Computed values

Calculations on TaWN2 (Imm2, orthorhombic) with PBEsol yield a mean density of states in a window of roughly ±0.2 eV centred on E_F of 0.336 states/eV per atom, a mean magnitude of the group velocity on the Fermi surface of 5.634 10⁵ m/s, a Drude ħω_p (rms average over x, y and z) of 5.365 eV and a ⟨ρλ⟩ (orientational average) of 10.25 10⁻¹⁶ Ω m².

Calculations on GeSiC2 (P-6m2, hexagonal) with MACE-MPA-0+D3(BJ) (machine-learned potential) (remark: doubtful: it relaxed to a cell whose proportions differ from the given one's by over 8%) yield an atomic volume of 15.4 Å³ per atom.

Calculations on Zr2HfN3 (P-3m1) with WC yield an atomic volume of 11.8 Å³ per atom.

Calculations on zinc-blende ZnO with PET-OMAD-S (machine-learned potential) yield an energy relative to wurtzite of 5.52 meV/atom.

Calculations on AlH3 (R-3c) (at 6 GPa) with HSE06@PBE yield a theoretical E_g^dir of 4.400 eV. In experiments on AlH3 (R-3c) at ambient pressure, the optical gap is 3.72 eV (powder, UV-vis diffuse reflectance absorption edge).

Calculations on ZrScNi4Si4 (Cmmm, orthorhombic) with PBEsol yield an average bond length from Zr to its 16 closest atoms of 2.966 Å.

Calculations on rutile germanium(IV) oxide with HSE06+D3(BJ) yield a theoretical band gap of 3.52 eV. In experiments on it, the band gap is 4.6 eV (rutile, single crystal, spectroscopic ellipsometry).

With PBE0@PBE, we obtain for Sr3CaF8 (Pm-3m) a theoretical band gap of 9.87 eV.